PBEsol+D3(BJ) run on rubidium hexafluoroarsenate (R-3, rhombohedral), (11-20) surface, 11.4 Å film finished: electron affinity (EA) = 3.82 eV
PBE+D3(BJ) run on MgCdZn2O4 (Cm), (010) surface, 6.7 Å film finished: electron affinity (EA) = 4.27 eV
HSE06 hybrid DFT run on niobium(V) oxide, neutral O monovacancy (VO) (site 4 of 5) in a sheet, 28-atom cell (remark: doubtful) finished: electron affinity (EA) = 4.94 eV
GGA-PBE run on stishovite (silicon dioxide), (001) surface, 8.0 Å film finished: electron affinity (EA) = 4.06 eV; vs experiment: SiO2 (phase not stated): electron affinity 0.9 eV
DFT-LDA run on SbScSeTe2 (R3m, rhombohedral), 2D slab, 1 layer (remark: doubtful) finished: electron affinity (EA) = 3.59 eV
rSCAN run on CsCl-type cesium iodide (Pm-3m, cubic), (110) surface, 19.1 Å film finished: electron affinity (EA) = 1.07 eV; vs experiment: CsI (Pm-3m): electron affinity 0.1 eV
GGA-PBE run on orthorhombic magnesium silicon nitride, (010) surface, 9.7 Å film finished: electron affinity (EA) = 2.60 eV
r2SCAN meta-GGA run on ZrSiC2 (P6_3mc, hexagonal), (10-10) surface, 8.5 Å film finished: electron affinity (EA) = 2.78 eV
GGA-PBEsol run on SrCaCd4Sb4 (C2/m, monoclinic), (010) surface, 7.0 Å film finished: electron affinity (EA) = 3.72 eV
PBE+D3(BJ) run on lithium tellurite (C2/c, monoclinic), 2D slab, 1 layer finished: electron affinity (EA) = 1.53 eV
rev-vdW-DF2 run on tungsten disulphide (P6_3/mmc, hexagonal), 2D slab, 1 layer finished: electron affinity (EA) = 3.90 eV; vs experiment: WS2 (R3m): electron affinity 3.62 eV (film, 1 layer, inverse photoemission with UPS)
GGA-PBE run on Cd2SSe (R3m), (11-20) surface, 4.2 Å film finished: electron affinity (EA) = 3.81 eV
HSE06 hybrid DFT run on Hf4Se3STe4, sheet (remark: doubtful: the step to a band edge, which was taken from another method's bands, may not hold here) finished: electron affinity (EA) = 4.72 eV
GGA-PBEsol run on Sb3GaSe4Te2, 2D slab (remark: doubtful) finished: electron affinity (EA) = 4.76 eV
GGA-PBE run on HfTiO4 (C2/m), (100) surface, 10.3 Å film finished: electron affinity (EA) = 3.68 eV
PBE+D3 run on bismuth telluride chloride (P6_3mc, hexagonal), 2D slab, 2 layers (remark: doubtful) finished: electron affinity (EA) = 4.10 eV